First-principles data

## HfTa2C3 [P-3m1], -3.6% biaxial strain in the (0001) plane
PBE results
lattice strain perpendicular to the (0001) planes: 2.567 %

## LaScAl2O6 [R32, rhombohedral]
PBEsol results
lowest ω_opt(Γ) (< 0 if imaginary): -203.3 cm⁻¹

## YScIn2N4 [Imma, orthorhombic], Imma configuration, 62% heteroatomic pairs
MACE-MPA-0 (machine-learned potential) results
isotropic shear modulus μ (Hill approximation): 99.57 GPa
modulus of elasticity (Hill average): 247.2 GPa
Γ-point frequency of the computational cell's topmost phonon branch: 549.8 cm⁻¹
energy difference ΔE with respect to the Cmmm ordered configuration: 7.414 meV/atom
polycrystalline Poisson's ratio ν (Hill average): 0.241
polycrystalline P-wave velocity: 6.615 km/s

## ordered Sn0.2Si0.8 [R-3m, rhombohedral]
PBE results
mean atomic volume: 23.2 Å³ per atom

## YSc2In2N5 [R3m], -1% biaxial strain in the (0001) plane
PET-MAD-S 1.6 (machine-learned potential) results
E_strained − E_unstrained: 3.318 meV/atom
mean in-plane stress σ_∥ (positive = tensile): -4.338 GPa

## SnMoTe4 [P-6m2, hexagonal]
RPBE results
remark: doubtful: it includes the strain energy of another functional's geometry
formation energy from the elements: -0.03 eV per atom

## Cu6InBi [Pmm2, orthorhombic]
PBEsol results
remark: doubtful: it includes the strain energy of another functional's geometry
formation energy from the elements: 0.09 eV per atom

## Ga2AlAs3 [P3m1]
GW (G₀W₀@PBE) results
calculated band gap E_g: 1.20 eV

## GeSSe [Pc, monoclinic]
PET-MAD-S 1.6 (machine-learned potential) results
formation energy from the elements: -0.36 eV per atom

## yttrium tantalate [P-4m2, tetragonal]
LDA (VWN) results
calculated band gap E_g: 2.28 eV
observed: YTaO4 (phase not stated): optical gap 5.0 eV (luminescence excitation spectrum)

## Al3BiAsSb [P3m1, trigonal]
LDA results
remark: doubtful: the gap is so narrow that the bands may be crossed or inverted
calculated band gap E_g: 0.08 eV

## 8H-silicon carbide, +1.6% biaxial strain parallel to (10-10), zero out-of-plane strain
PBEsol results
average nearest-neighbor distance: 1.897 angstrom
shortest bond length from C to its first coordination sphere: 1.896 angstrom
longest center-to-vertex distance in the C coordination polyhedron: 1.920 angstrom

## LiMo3Se6 [P-3m1, trigonal]
GFN1-xTB (tight binding) results
remark: doubtful: it relaxed to a cell whose proportions differ from the given one's by over 8%
density of states N(E) averaged over approximately E_F ± 0.2 eV: 0.696 states/eV per atom
isotropic shear modulus μ (Hill approximation): 24.55 GPa
modulus of elasticity (Hill average): 63.72 GPa
elastic stiffness coefficient c11: 87.23 GPa
elastic stiffness coefficient c12: 24.02 GPa
elastic stiffness coefficient c13: 37.89 GPa

## antimonselite (antimony triselenide)
r2SCAN+D3(BJ) results
mean atomic volume: 27.6 Å³ per atom
observed: volume 26.92 Å³/atom (diffraction)

## gamma-gallium(II) selenide, under biaxial strain of +3% in the (0001) plane
r2SCAN+D3(BJ)-ATM results
lowest ω_opt(Γ) (< 0 if imaginary): 59.07 cm⁻¹

## Sn4Ge3 [C2/m], +1.2% biaxial strain in the (010) plane
PBE results
length of lattice vector a: 13.61 angstrom
lattice constant b: 4.289 angstrom
c lattice constant: 6.817 angstrom
crystallographic density D_x: 6.426 g/cm³
average nearest-neighbor distance: 2.931 angstrom
shortest bond length from Sn to its first coordination sphere: 2.953 angstrom

## zinc-blende MgSe [F-43m]
MACE-MPA-0+D3(BJ) (machine-learned potential) results
K_0: 53 GPa
observed: MgSe (Fm-3m): bulk modulus 62.8 GPa (powder, energy-dispersive X-ray diffraction under pressure)

## Co2PdNi2 [R-3m], at 20 GPa
EAM (force field) results
mean atomic volume: 10.9 Å³ per atom

## trititanium aluminide [Fm-3m, cubic]
LDA results
K_0: 124 GPa
observed: Ti3Al (P63/mmc): bulk modulus 113 GPa

## BaSiN2 [P3m1, trigonal]
PBE+D3(BJ) results
mean atomic volume: 15.7 Å³ per atom
observed: BaSiN2 (Cmce): volume 15.09 Å³/atom (150 K, diffraction)

## Ce2TiO6 [P-3m1, trigonal]
PBEsol results
mean atomic volume: 11.8 Å³ per atom

## PbB2GeO6 [R-3, rhombohedral]
PBE results
directional harmonic mean hole mass ⟨1/m_h*⟩⁻¹: 1.914 mₑ

## La2NiSnO6 [P2_1/c, monoclinic], +1.5% biaxial strain parallel to (001), zero out-of-plane strain
PBE results
average nearest-neighbor distance: 2.174 angstrom
shortest bond length from O to its first coordination sphere: 2.102 angstrom
longest center-to-vertex distance in the O coordination polyhedron: 2.169 angstrom

## Li6ZnCl8 [Fm-3m, cubic]
MACE-MPA-0 (machine-learned potential) results
isotropic shear modulus μ (Hill approximation): 17.51 GPa
modulus of elasticity (Hill average): 44.38 GPa
elastic stiffness coefficient c11: 49.34 GPa
elastic stiffness coefficient c12: 23.05 GPa
elastic stiffness coefficient c44: 21.21 GPa

## NaLaHf2Te6 [Amm2, orthorhombic]
r2SCAN results
remark: doubtful: it includes the strain energy of another functional's geometry
formation energy from the elements: -0.95 eV per atom

## SnZnS2 [R-3m, rhombohedral], +3% uniaxial deformation along [0001]
HSE06 results
calculated minimum direct energy gap: 1.885 eV

## Cs2PdI6 [I4/mmm, tetragonal]
vdW-DF-C09 results
calculated band gap E_g: 0.00 eV

## InGa2Sb3 [P3m1, trigonal]
PET-MAD-S 1.6+D3(BJ) (machine-learned potential) results
lowest ω_opt(Γ) (< 0 if imaginary): 24.92 cm⁻¹

## Na2Mn2PAs [P4mm, tetragonal], FM
r2SCAN results
density of states N(E) averaged over approximately E_F ± 0.4 eV: 0.532 states/eV per atom
DOS spin polarization near E_F: -15.69 %
max. atomic spin moment m_s: 2.298 Bohr magnetons

## Ge5Si [Imm2, orthorhombic], under biaxial strain of +0.75% in the (001) plane
Tersoff (force field) results
remark: without LO-TO splitting
highest-frequency Γ mode without LO–TO splitting: 424 cm⁻¹

## Pb2Sn2Se3S [I4/mmm, tetragonal]
r2SCAN results
mean atomic volume: 27.7 Å³ per atom

## tetragonal hafnia, under biaxial strain of -2% in the (001) plane
PBE results
lowest ω_opt(Γ) (< 0 if imaginary): 91.45 cm⁻¹
average high-frequency dielectric constant: 5.010
isotropically averaged refractive index n(λ → ∞): 2.238
birefringence (n_e − n_o): -0.076
observed: unstrained HfO2 (phase not stated): electronic permittivity 4 (from refractive index squared), refractive index 1.95 (infrared)